Simulation summary

- (11-20) AlB2-type scandium diboride surface in P6/mmm, No. 191, film thickness 10.9 Å: LDA work function φ 3.94 eV; vs experiment: work function = 5 eV (single crystal, (11-20) face, synchrotron X-ray photoemission)
- ordered TiS$_{0.5}$Se$_{1.5}$ in P3m1, No. 156, arsenic-on-selenium substitution (site 2 of 3), 1 out of 12: PBE+D3(BJ) density of states N(E) averaged over approximately E$_F$ ± 0.4 eV 0.352 states/eV per atom
- In$_2$AuCo in Cmmm, No. 65: SevenNet-0 (machine-learned potential) average volume per atom 20.5 Å³ per atom
- (001) monoclinic hafnium oxide surface, film thickness 7.9 Å: PET-MAD-S 1.6 (machine-learned potential) surface energy γ 1.59 J m-2
- Bi$_3$Ca$_8$SbO$_2$ in Amm2, No. 38: rSCAN harmonic average of the effective mass of holes over crystal directions 0.232 mₑ
- (111) L12 Pd$_3$Fe surface, film thickness 9.0 Å: PBE mean nearest-neighbour distance 2.639 Å, slab thickness between the outermost nuclei 6.760 Å, minimum atomic pair distance r$_{min}$ 2.625 Å
- LiMg7 in P-6m2, Ag substituting for Mg (site 1 of 4), 1 in 28: PBEsol lattice parameter along the a axis 3.163 Å, c lattice constant 19.99 Å, average distance from the impurity site to the 12 nearest atoms 3.093 Å, relative change in volume per atom -1.879 %
- HFeSe$_2$ in Pnnm, No. 58: LDA (remark: doubtful) density of states N(E) averaged over approximately E$_F$ ± 0.2 eV 0.583 states/eV per atom, spin polarisation near the Fermi level 1.08 %
- SiC in P63/mmc, (10-10) surface, 9.9 Å film: PBE+D3 (remark: doubtful: it includes the strain energy of another functional's geometry) surface energy γ 3.49 J m-2; vs experiment: SiC (hexagonal, P63mc): mean surface energy = 3 J/m²
- MgCd, (110) film, about 8 Å thick, with Pb for the outermost Cd: r²SCAN+D3(BJ) density of states N(E) averaged over approximately E$_F$ ± 0.2 eV 0.311 states/eV per atom
- SnMg$_3$, film with its surfaces parallel to the (0001) planes, thickness t ≈ 10 Å: revPBE work function φ 3.55 eV
- NiPtCoFe in P2/m, No. 10, zinc-on-iron substitution, doped with 12.5% zinc: PBEsol lattice parameter along the a axis 4.349 Å, lattice constant b 2.633 Å, c lattice constant 4.404 Å, average distance from the impurity site to the 12 nearest atoms 2.600 Å, relative change in volume per atom 0.293 %
- (001) B20 manganese monogermanide surface, film thickness 9.4 Å: PBE (remark: doubtful: it includes the strain energy of another functional's geometry) surface energy γ 1.38 J m-2
- ordered W$_{0.5}$Mo$_{0.5}$O$_3$ in Pmn2$_1$, No. 31, free-standing 2D crystal, 1L: LDA calculated E$_{gap}$ 1.02 eV
- (010) PtIrSi$_2$ surface in P2$_1$/m, No. 11, film thickness 3.6 Å: PW91 (remark: doubtful: it includes the strain energy of another functional's geometry) surface energy γ 1.33 J m-2
- fcc silver: RPBE B$_0$ 74 GPa; vs experiment: bulk modulus = 101 GPa
- Ruddlesden-Popper Ba2PbO4 in I4/mmm: HSE06@PBE (remark: doubtful: the step to a band edge, which was taken from another method's bands, may not hold here) calculated E$_{gap}$ 2.55 eV; vs experiment: optical gap = 1.45 eV (from a Tauc plot, at an unstated temperature, by diffuse reflectance, on a powder)
- BaCd2P2 in P-3m1: r2SCAN calculated E$_{gap}$ 1.12 eV; vs experiment: band gap = 1.51 eV (extrapolated with Varshni's formula, for 0 K, by photoluminescence)
- WTaTe$_4$ in Cm, No. 8, free-standing 2D crystal, 2-layer-thick film: PBE+D3(BJ) work function φ 4.89 eV
- ordered Si$_{0.25}$Ge$_{0.75}$C, free-standing 2D crystal: GFN1-xTB (tight binding) (remark: doubtful: the cell and its end members may not have kept one structure) mixing energy relative to isostructural SiC and GeC sheets -23.92 meV/atom
- (010) AlGa$_3$P$_2$As$_2$ surface in Cm, No. 8, film thickness 5.9 Å: revPBE (remark: doubtful: it includes the strain energy of another functional's geometry) surface energy γ 0.61 J m-2
- Rh$_4$CuCoO$_8$ in F-43m, No. 216: PBEsol highest spin moment of any atom 2.292 μB, CuRh$_2$O$_4$–CoRh$_2$O$_4$ mixing energy (Fd-3m endmembers as reference) -8.214 meV/atom
- CoNi2Si6 in Immm, (100) surface, 7.6 Å film: r²SCAN+rVV10 work function φ 5.04 eV
- 3R-MoS2 in R3m, sheet, 3 layers: LDA average electron effective mass 0.75 mₑ